Simulation summary

DFT (PBEsol) predicts that ordered Ta0.5Nb0.5As0.5P0.5 (No. 44) ((010) biaxial strain, ε_∥ = +3%, ε_⊥ = 0) has a mean nearest-neighbor separation of 2.589 Å, a smallest first-neighbour distance of phosphorus of 2.563 Å and a maximum distance from P to its first-shell neighbors of 2.592 Å.
DFT (PBE) gives natrite (soda ash) ((001) biaxial strain, ε_∥ = +1.5%, ε_⊥ = 0) (remark: doubtful) an orientationally averaged effective hole mass (harmonic average) of 3.320 m0.
PBE+D3(BJ) predicts that ordered GaSe0.25S0.75 (No. 156) (-0.8% isotropic strain within the (0001) plane) has an orientationally averaged effective hole mass (harmonic average) of 0.366 m0, a strain energy per atom of 1.377 meV per atom and a mean in-plane normal stress in the tension-positive convention of -1.061 GPa.
DFT (PBE) gives Cr2CN (No. 123) (remark: not the ground state) a min. optical phonon freq. at Γ (imag. as negative) of 104.0 cm^-1.
DFT (PBE) predicts that ordered PbHf0.5Ti0.5O3 (No. 99) ((001) biaxial strain, ε_∥ = +1.6%, ε_⊥ = 0) has an orientationally averaged effective hole mass (harmonic average) of 0.606 m0, a strain energy per atom of 6.127 meV per atom and a mean in-plane normal stress in the tension-positive convention of 4.651 GPa.
PBE0 predicts that BiTlS3 (No. 161) (at a pressure of 0.5 GPa) has a calculated direct band gap of 1.745 eV.
DFT (PBEsol) gives BaAlGeH (No. 156) (uniaxial [0001] strain of -2.25%) a calculated bandgap of 0.62 eV.
PBE+U gives EuHgO2 (No. 182) a cell volume per atom of 19.1 Å^3/atom.
DFT (PBEsol) gives Ta2O5 (I4/mmm) (at 2 GPa) a calculated bandgap of 1.63 eV. When Ta2O5 (phase not stated) at ambient pressure is measured, the band gap is 3.85 eV (crystalline).
rev-vdW-DF2 gives Ti2PtPdSi4 (No. 6) (uniaxial [010] strain of -2%) a calculated bandgap of 0.00 eV.
rVV10 predicts that CoTaSe2Te2 (P-6m2) has a volumetric mass density of 7.680 g cm⁻³, a mean nearest-neighbor separation of 2.614 Å, a unit cell dimension a of 3.573 Å, a lattice constant c of 12.77 Å and an average distance from the Co site to its 6 nearest neighbors of 2.578 Å.
GFN1-xTB (tight binding) predicts that Ga3Al3PAs5 (No. 156) has a min. optical phonon freq. at Γ (imag. as negative) of 33.09 cm^-1.
HSE06 hybrid DFT predicts that a two-dimensional (2D) nanosheet of ordered Sn0.5Ge0.5Sb2Te4 (strained +2% along both in-plane axes) has a valence band maximum below the vacuum level of 4.98 eV.
PET-OMat-S (machine-learned potential) predicts that Nb3P (I-42m) has a min. optical phonon freq. at Γ (imag. as negative) of -57.34 cm^-1.
DFT (PBEsol) gives Co4N (Pm-3m) (+0.8% uniaxial strain along [111]) a net magnetic moment μ of 1.23 μB/atom.
WC predicts that Cu2O (Pn-3m) has a calculated direct band gap of 0.505 eV. Measurements on Cu2O (Pn-3m) find a band gap of 2.1 eV (direct).
r2SCAN meta-GGA gives BaLaNi2O5 (No. 123) a largest atomic spin magnetic moment of 1.380 Bohr magnetons.
DFT (PBE) predicts that Pb2ZrTiO6 (Pmm2) (-1% uniaxial strain along [001]) (remark: doubtful) has a m_e* of 1.12 m0.
DFT (PBE) gives ordered Si0.5Sn0.5 (No. 186) a cell volume per atom of 27.9 Å^3/atom.
DFT (PBEsol) predicts that TiNbAlC (No. 164) (-0.75% isotropic strain within the (0001) plane) has an ε_zz (z normal to the (0001) plane) of 0.448 %.
DFT (PBE) gives WTiV2O8 (P2/m) (-1.5% uniaxial strain along [001]) a unit cell dimension a of 4.734 Å, a unit-cell parameter b of 2.912 Å, a lattice constant c of 9.241 Å, a volumetric mass density of 6.017 g cm⁻³, a mean nearest-neighbor separation of 1.938 Å and a smallest first-neighbour distance of tungsten of 1.925 Å.
PET-OMat-S (machine-learned potential) predicts that CdTe (cadmium telluride) (No. 194) (remark: doubtful: it includes the strain energy of another functional's geometry) has an E − E_WZ of 215.8 meV per atom.
DFT (PBEsol) gives Mg3Si2GeAs6 (No. 157) a calculated bandgap of 0.00 eV.
DFT-LDA gives Zn3GeO4 (R3m) (remark: doubtful: it includes the strain energy of another functional's geometry) a formation energy from the elements of -1.44 eV per atom.
DFT (PBE) gives wurtzite H4NF (strained +6.75% in shear between [1-100] and [0001]) a total (electronic + ionic) dielectric constant of 4.0.
DFT (PBEsol) gives ordered InGa0.5Al0.5O3 (No. 187) (+2.25% [0001] uniaxial strain, lateral dimensions fixed) a total (electronic + ionic) dielectric constant of 12.1.
PBE+D3 predicts that Bi2O2S (R-3m) has a cell volume per atom of 19.8 Å^3/atom.
PET-OMat-S (machine-learned potential) predicts that AlVN2H (No. 187) (remark: without LO-TO splitting) has a top zone-centre optical mode of 1552 cm^-1.
BLYP gives B8 aluminum arsenide a cell volume per atom of 20.0 Å^3/atom. Measurements on AlAs (F-43m) find a volume of 22.67 Å³/atom (diffraction).
DFT (PBEsol) predicts that Ti2CSi (No. 26) (remark: doubtful) has a mean density of states in a window of roughly ±0.2 eV centred on E_F of 0.262 states/eV per atom.
DFT (PBE) gives Ta2TiVC4 (No. 12) (uniaxial [010] strain of -2%) a mean density of states in a window of roughly ±0.2 eV centred on E_F of 0.395 states/eV per atom.
PET-OMat-S (machine-learned potential) predicts that ordered Hf0.5Ti0.5WO5 (No. 25) (remark: without LO-TO splitting) has a top zone-centre optical mode of 940 cm^-1.